MoYB4 [P6/mmm]; MS1; density of states within about 0.2 eV of the Fermi level 0.287 states/eV per atom
β-LiAl [Fd-3m]; rev-vdW-DF2; density of states within about 0.2 eV of the Fermi level 0.186 states/eV per atom; mean Fermi velocity 5.404 10⁵ m/s
perovskite TaKO3, starting from the Pm-3m structure; HSE06+BSE; refractive index at 589 nm with excitons 2.418; vs observed: refractive index 2.24 (cubic perovskite, at 633 nm, 298 K)
B20 PtAl [P213], +1.6% biaxial strain in the (111) plane; PBEsol; theoretical band gap 0.0 eV; vs observed: unstrained PtAl (P213): band gap 0 eV (a metal, no gap)